Within hybrid DFT (HSE06), Mg2GeO4 (space group No. 74) (-1% uniaxial strain along [001]) is found to have an atomic volume of 10.2 Å^3/atom. Experimentally, unstrained Mg2GeO4 (Fd-3m) has a volume of 10.01 Å³/atom (diffraction).